Calculated properties

Compound & Symmetry & Case & Method & Remark & Result & experiment \\
\hline
Sr$_{2}$ZrRuO$_{6}$ & C2/m, no. 12 & - & DFT (PBE) & - & a-axis length 9.898 Å; b 5.719 Å; cell parameter along the c axis 5.760 Å; crystal density 5.792 g/cc; average nearest-neighbor distance ⟨d$_{NN}$⟩ 2.125 Å; β (conventional cell) 125.4 deg & - \\
Ti5Mn2Co21 & P-3m1 & - & DFT (PBE) & - & average volume per atom 11.3 Å3/atom & - \\
MoCrO$_{6}$ & Amm2, no. 38 & +2.4% biaxial strain in the (001) plane & DFT (PBE) & - & computed VBM–CBM gap 1.27 eV & - \\
Sr2HfTiO6 & P4/mmm & at 5 GPa & DFT (PBE) & - & relative volume change -2.825 % & - \\
WMoTe$_{4}$ & P$\bar{6}$m2, no. 187 & - & B3LYP & - & computed lowest direct band-gap energy E$_{dir}$ 1.891 eV & - \\
In2AlP2Sb & Imm2 & on the lattice of In2AlAs2Sb & r2SCAN meta-GGA & - & computed lowest direct band-gap energy E$_{dir}$ 0.403 eV & - \\
Fe$_{2}$Pt$_{3}$Ni$_{3}$ & Cmmm, no. 65 & at 20 GPa & DFT-LDA & - & net magnetization 1.11 μ_B/atom & - \\
Li$_{4}$CaMgSi$_{2}$ & R3m, no. 160 & +1% biaxial strain in the (0001) plane & DFT (PBEsol) & - & strain component in the direction normal to (0001) -3.553 % & - \\
In$_{4}$GaAlAs$_{6}$ & P3m1, no. 156 & +1.6% biaxial strain in the (0001) plane & PET-OMAD-S (machine-learned potential) & - & strain energy 4.784 meV/atom; average in-plane stress (σ$_{xx}$ + σ$_{yy}$)/2 (tensile > 0) 1.758 GPa & - \\
MnZnS$_{2}$ & Cm, no. 8 & +0.5% biaxial strain in the (001) plane & DFT (PBEsol) & - & computed VBM–CBM gap 1.37 eV & - \\
Ga3PAs2 & P3m1 & - & GFN1-xTB (tight binding) & - & average volume per atom 23.5 Å3/atom & - \\
Ba$_{3}$ZrSn$_{2}$O$_{9}$ & P4/mmm, no. 123 & at 8 GPa & DFT-LDA & - & computed lowest direct band-gap energy E$_{dir}$ 1.995 eV & - \\
CdVF$_{5}$ & Cmcm, no. 63 & - & PBE+U & - & maximum site-projected spin moment 1.900 μB & - \\
TaWMo & Fmm2, no. 42 & +3% uniaxial strain along [100] & DFT (PBE) & - & average volume per atom 16.8 Å3/atom & - \\
SrCaCd$_{4}$Sb$_{4}$ & P$\bar{3}$m1, no. 164 & -0.5% biaxial strain in the (0001) plane & MACE-MPA-0 (machine-learned potential) & - & average volume per atom 30.4 Å3/atom & - \\
Na$_{4}$MgAu & I422, no. 97 & - & DFT (PBEsol) & - & density of states N(E) averaged over approximately E$_{F}$ ± 0.2 eV 0.399 states/eV per atom & - \\
2H-GaAs & - & +1.5% biaxial strain in the (0001) plane, other dimensions held & DFT (PBEsol) & - & minimum optical phonon frequency ω$_{min}$ at the Γ point (imaginary modes negative) 54.38 cm-1 & - \\
Ga$_{3}$InSb$_{4}$ & R3m, no. 160 & - & PET-OMat-S (machine-learned potential) & without LO-TO splitting & maximum zone-center phonon frequency (no LO-TO splitting) 206 cm-1 & - \\
B3 AlSb & - & on the lattice of GaSb & vdW-DF2 & - & modulus of rigidity (Hill average) 25.95 GPa; Hill-averaged Young's modulus 62.57 GPa; C11 60.49 GPa; C12 22.87 GPa; C44 32.20 GPa & unstrained AlSb (F-43m): shear modulus 31.9 GPa, Young's modulus 83 GPa (polycrystal, 298 K), C12 44.27 GPa (single crystal, 300 K); unstrained AlSb (sphalerite, F-43m): C11 89.39 GPa (300 K, ultrasonic wave propagation), C44 41.55 GPa (300 K, ultrasonic wave propagation) \\
TaVCSi & R3m, no. 160 & - & DFT (PBE) & - & density of states N(E) averaged over approximately E$_{F}$ ± 0.2 eV 0.902 states/eV per atom; Fermi velocity averaged over the Fermi surface 3.473 10⁵ m/s & - \\
NaSrMnO3 & Cmce & - & PBE+U & - & average volume per atom 15.7 Å3/atom & - \\
SrFe$_{2}$PbO$_{6}$ & P4/mmm, no. 123 & - & r2SCAN meta-GGA & - & net magnetization 0.78 μ_B/atom & - \\
Ti4SSe7 & P3m1 & - & r2SCAN+D3(BJ) & - & density of states N(E) averaged over approximately E$_{F}$ ± 0.4 eV 0.436 states/eV per atom & - \\
InSbNAs & R3m, no. 160 & - & MACE-MPA-0 (machine-learned potential) & doubtful: it relaxed to a cell whose proportions differ from the given one's by over 8% & average volume per atom 27.6 Å3/atom & - \\
K$_{2}$LiCrF$_{6}$ & Fm$\bar{3}$m, no. 225 & - & r2SCAN meta-GGA & - & net magnetization 0.30 μ_B/atom & - \\
HfTiO$_{4}$ & Pmc2$_{1}$, no. 26 & -1.5% biaxial strain in the (100) plane & r2SCAN meta-GGA & - & hole effective mass (harmonic mean over directions) 3.992 m₀; strain energy 1.269 meV/atom; average in-plane stress (σ$_{xx}$ + σ$_{yy}$)/2 (tensile > 0) -0.618 GPa & - \\
Sm2Co7AsP3 & Pmn21 & - & DFT (PBE) & - & average volume per atom 13.6 Å3/atom & - \\
ZrTaSi$_{2}$ & Pmmm, no. 47 & - & DFT (PBE) & - & average volume per atom 17.0 Å3/atom & - \\
SiO$_{2}$ & P3$_{1}$21, no. 152 & - & DFT-LDA & - & average volume per atom 12.3 Å3/atom & volume 12.55 Å³/atom (diffraction) \\
Ba2AlNbO6 & P4/mmm & - & GW (G0W0 from PBE) & - & computed VBM–CBM gap 1.85 eV & - \\
Na$_{3}$HF$_{2}$ & C2/m, no. 12 & -0.8% uniaxial strain along [100] & rev-vdW-DF2 & - & computed lowest direct band-gap energy E$_{dir}$ 4.249 eV & - \\
Ga$_{5}$BN$_{6}$ & R3, no. 146 & - & HSE06 hybrid DFT & - & computed VBM–CBM gap 3.69 eV & - \\